Simulation summary

FeRhNi (I4mm) was studied in RPA@PBEsol (remark: doubtful: it includes the strain energy of another functional's geometry), where its energy of formation equals 0.00 eV/atom.

IrHfCa (P4/nmm) was studied in rev-vdW-DF2 (remark: doubtful: it includes the strain energy of another functional's geometry), where its energy of formation equals -0.60 eV/atom.

Within HSE06, VTi<sub>3</sub>C<sub>3</sub>N (R3m) (remark: doubtful: it includes the strain energy of another functional's geometry) is found to have an energy of formation of -1.15 eV/atom.

AgPtMg<sub>2</sub> (Pmmm) was studied in HSE06 (remark: doubtful: it includes the strain energy of another functional's geometry), where its energy of formation equals -0.60 eV/atom.

Within HSE06, Ta10MoW (P-1) is found to have an energy of formation of -0.06 eV/atom.

Al<sub>5</sub>Ru (Pmmm) was studied in MACE-MPA-0 (machine-learned potential), where its energy of formation equals -0.25 eV/atom.

Ta2NbSe6H3 (Cm) was studied in SevenNet-0+D3(BJ) (machine-learned potential), where its energy of formation equals -0.70 eV/atom.

Within r²SCAN, Al<sub>2</sub>CaSeTe<sub>3</sub> (P1) is found to have an energy of formation of -1.01 eV/atom.

Within r²SCAN+D3(BJ)-ATM, Ca<sub>5</sub>Sr<sub>3</sub>N<sub>4</sub>Se (Cm) is found to have an energy of formation of -1.04 eV/atom.

Within BEEF-vdW, Pt<sub>3</sub>LaB (P4mm) is found to have an energy of formation of -0.89 eV/atom.

Zn<sub>5</sub>S<sub>2</sub>SeTe<sub>2</sub> (R3m) was studied in GGA-PBEsol, where its energy of formation equals -0.57 eV/atom.

CsO<sub>4</sub>Br (I4<sub>1</sub>/amd) was studied in HSE06, where its energy of formation equals -0.36 eV/atom.

Within HSE06, AlNi<sub>6</sub>Mo (P4/mmm) is found to have an energy of formation of -0.13 eV/atom.

AlGa<sub>5</sub>In<sub>2</sub>P<sub>8</sub> (P3m1) was studied in LDA (remark: doubtful: it includes the strain energy of another functional's geometry), where its energy of formation equals -0.34 eV/atom.

AgMgSc<sub>4</sub> (P4/mmm) was studied in r²SCAN, where its energy of formation equals -0.08 eV/atom.

Within r²SCAN, In<sub>4</sub>CdP<sub>4</sub>Se (R3m) is found to have an energy of formation of -0.44 eV/atom.

Within TM, Ti<sub>4</sub>CN<sub>2</sub>O (P2/m) (remark: doubtful: it includes the strain energy of another functional's geometry) is found to have an energy of formation of -1.86 eV/atom.

Experimentally, Pd3Fe (Pm-3m) has a formation enthalpy of -63.99 kJ/mol (high-temperature direct synthesis calorimetry). Within GGA-PBEsol, Pd<sub>3</sub>Fe (I4/mmm) is found to have an energy of formation of -0.08 eV/atom.

GaAlMg<sub>6</sub> (P4/mmm) was studied in r²SCAN, where its energy of formation equals -0.04 eV/atom.

CoNiTa<sub>4</sub> (I422) was studied in GGA-PBEsol, where its energy of formation equals -0.26 eV/atom.

Within r²SCAN+SOC, Sr<sub>4</sub>BaN<sub>2</sub>S<sub>2</sub> (C2/m) is found to have an energy of formation of -1.40 eV/atom.

MoLiRb<sub>2</sub>F<sub>6</sub> (Fm-3m) was studied in GGA-PBEsol, where its energy of formation equals -2.65 eV/atom.

Au<sub>2</sub>YSi<sub>2</sub> (I4/mmm) was studied in r²SCAN, where its energy of formation equals -0.61 eV/atom.

GaAg<sub>3</sub>La (Cm) was studied in r²SCAN+SOC (remark: doubtful: it relaxed to a cell whose proportions differ from the given one's by over 8%), where its energy of formation equals -0.29 eV/atom.